Computed values

Calculations on AlB2P2As [I-4m2, #119] with r²SCAN yield a lattice constant a of 3.451 Å, a lattice constant c of 15.21 Å, a density of 3.400 g/cm³, a mean distance to the nearest neighbour of 2.090 Å, a shortest distance from Al to its first shell of neighbours of 2.305 Å and a longest distance from Al to its first shell of neighbours of 2.305 Å. With mBEEF, we obtain for Ga3GeCN3 [Pm] a volume of 11 Å³ per atom. With SevenNet-0 (machine-learned potential), we obtain for Mg2Si [Fm-3m, #225] (-1% isotropic strain within the (111) plane) a volume of 21 Å³ per atom. Measurements on unstrained Mg2Si (Fm-3m) find a volume of 21.22 Å³/atom (diffraction). With WC, we obtain for Ti3Sn [Pm-3m] (+1% uniaxial strain along [111], other dimensions held) a density of states within about 0.2 eV of the Fermi level of 1.511 states/eV per atom. Calculations on PbGeP2 [I-42d, #122] with WC (remark: doubtful: it includes the strain energy of another functional's geometry) yield a formation energy of 0.1 eV per atom. Calculations on zinc-blende ZnS [F-43m] (+1% uniaxial strain along [001]) with HSE06 yield a theoretical smallest direct gap of 3.356 eV. When unstrained ZnS (F-43m) is measured, the band gap is 3.7 eV (295 K, optical transmission). Calculations on ZrTaW2Ge2 [P4mm, #99] with LAK yield a density of states within about 0.2 eV of the Fermi level of 0.632 states/eV per atom. Calculations on Al3AsSb2 [Imm2] with PET-OMat-S (machine-learned potential) yield a volume of 28 Å³ per atom.